Simulation summary

With DFT (r2SCAN), we obtain for NaMgBO3 (space group #12) a net magnetic moment of 0.00 μB/atom.
Calculations on AgNiF4 (space group I-4m2) with r²SCAN+U yield a net magnetic moment of 0.00 μB/atom.
Calculations on Zr2Pd2In (space group #136) with DFT (r2SCAN) yield a net magnetic moment of 0.00 μB/atom.
Calculations on cubic double perovskite NaBa2OsO6 with DFT (r2SCAN) yield a net magnetic moment of 0.10 μB/atom. As measured, it has a saturation moment per atom of 0.02 μB (magnetization).
With DFT (PBEsol), we obtain for RbSCN (space group #26) a net magnetic moment of 0.00 μB/atom.
Calculations on ScCrF5 (space group Pmma) with r²SCAN+U+rVV10 yield a net magnetic moment of 0.00 μB/atom.
With DFT (PBE), we obtain for LiAlSi2N4 (space group #36) a net magnetic moment of 0.00 μB/atom.
Calculations on Ca2PdWO6 (space group #14) with DFT (r2SCAN) yield a net magnetic moment of 0.00 μB/atom.